According to GGA-PBEsol, Ni7Cd (No. 225) has a formation energy of 0.1 eV/atom.

According to MS2, Li2SiSeO6 (No. 146) has a formation energy of -1.8 eV/atom.

According to WC, In3Ga2AsSb4 (R3m) (+0.5% biaxial strain in the (0001) plane) has a density of states within about 0.2 eV of the Fermi level of 0.046 states/eV per atom, an energy relative to the unstrained cell of 0.468 meV/atom and a mean in-plane stress, positive in tension of 0.462 GPa.

At the r²SCAN level, HfSi2O6 (No. 5) shows a mean distance from the Hf site to its 4 nearest neighbours of 1.933 Å.

At the r²SCAN level, BaAgCrTe3 (No. 11) (FM) shows a largest spin moment on one atom of 3.387 μB.

At the GGA-PBEsol level, Co5Ag3 (Pmm2) shows a density of 9.978 g/cm³, a mean distance to the nearest neighbour of 2.499 Å, a lattice constant a of 2.612 Å, a lattice constant b of 8.496 Å, a lattice constant c of 4.637 Å and a mean distance from the Ag site to its 12 nearest neighbours of 2.662 Å.

According to PET-OMat-S (machine-learned potential), FePt2Co (Pmmm) has a formation energy of -0.2 eV/atom.

At the r²SCAN level, Ba2Au6AlTl5 (No. 6) shows a mean distance from the Al site to its 4 nearest neighbours of 2.633 Å.

At the HSE level, CoNiAs (No. 216) (remark: doubtful: it includes the strain energy of another functional's geometry) shows a formation energy of 0.0 eV/atom.

According to GGA-PBEsol, CoFe2Si (No. 225) (remark: doubtful) has a shear modulus (Hill average) of 66.64 GPa, a Young's modulus (Hill average) of 183.5 GPa and a Poisson's ratio (Hill average) of 0.377.

According to SevenNet-0 (machine-learned potential), OsIn3 (No. 136) has a formation energy of 0.0 eV/atom.

According to HSE, Ca5Ir3S12 (No. 189) (under uniaxial strain of +1.6% in the [1-100] direction) has a density of states within about 0.4 eV of the Fermi level of 0.402 states/eV per atom.

At the TASK level, ZnAl4As4S (R3m) (-2.4% biaxial strain in the (0001) plane) shows an electron effective mass of 0.33 m_e.

According to OFR2, Nb2Ni2GeSi (No. 26) (remark: doubtful: it includes the strain energy of another functional's geometry) has a formation energy of -0.6 eV/atom.

According to r²SCAN, NaBiTi2O6 (No. 146) ((0001) biaxial strain, ε = -1.2%) has a strain normal to the (0001) plane of 0.794 %.

At the LDA level, NiGe (No. 139) shows a volume of 13 Å³/atom. Experiment gives NiGe (Pnma) a volume of 13.40 Å³/atom (diffraction).

At the GGA-PBEsol level, Al2GeSe (No. 122) ((001) biaxial strain, ε = -2.4%) shows an electron effective mass of 0.32 m_e.

According to rev-vdW-DF2, 2H-WTe2 (under uniaxial strain of -1.5% in the [11-20] direction) (remark: doubtful) has an onset of strong absorption (10 per μm) of 1.371 eV.

According to HSE, Sr3CdO4 (No. 221) has a calculated smallest direct gap of 2.135 eV.

At the r²SCAN level, Sc4GeSe3 (P2/c) shows a shortest distance from Sc to its first shell of neighbours of 2.642 Å and a longest distance from Sc to its first shell of neighbours of 2.839 Å.

According to HSE, AgNa2Cl3 (No. 164) has a bulk modulus of 30 GPa.

At the r²SCAN level, Mo4CrW5Co2 (C2/m) (on the lattice of Mo4Mn5CrCo2) shows a mean distance to the nearest neighbour of 2.422 Å and a mean distance from the W site to its 6 nearest neighbours of 2.335 Å.

According to HSE, CoNiAl2 (No. 225) (in the unit cell of NiAgAl2) has a density of states within about 0.2 eV of the Fermi level of 0.219 states/eV per atom, a spin polarisation near the Fermi level of -0.37 % and a largest spin moment on one atom of 1.715 μB.

At the SevenNet-0 (machine-learned potential) level, Cu4Ag5 (I4/mmm) shows a bulk modulus of 102 GPa.

According to TM, FePt5 (P4/mmm) (spins up-up-down) has a calculated band gap of 0.0 eV.

According to PET-MAD-S 1.6 (machine-learned potential), BaCdSeTe (No. 160) has a lowest optical phonon at the zone centre (negative if imaginary) of 52.33 cm⁻¹.

According to SevenNet-0 (machine-learned potential), Mg2Hf7O16 (R-3) (remark: without LO-TO splitting) has a highest zone-center phonon of 768 cm-1.

According to Hartree-Fock, InNbP2O8 (C2/m) (at 3 GPa) has a median energy of the optical transitions of 16.04 eV.

According to PBEsol+D3(BJ), CO2 (P42/mnm) has a median energy of the optical transitions of 9.147 eV.

According to HSE, CuAl8 (No. 139) ((001) biaxial strain, ε = -1%) has a volume of 16 Å³/atom.

According to GGA-PBEsol, Sc2HfZr2Co2 (No. 1) (uniaxial ε_[100] = +2%, ε⊥ = 0) (remark: doubtful: the average over energy may be far from the value at the Fermi level itself, and can even change the other way) has a density of states within about 0.4 eV of the Fermi level of 1.148 states/eV per atom.

At the TPSS level, Pb3HfTi2O9 (No. 123) (under 1.5 GPa) shows a calculated band gap of 1.7 eV.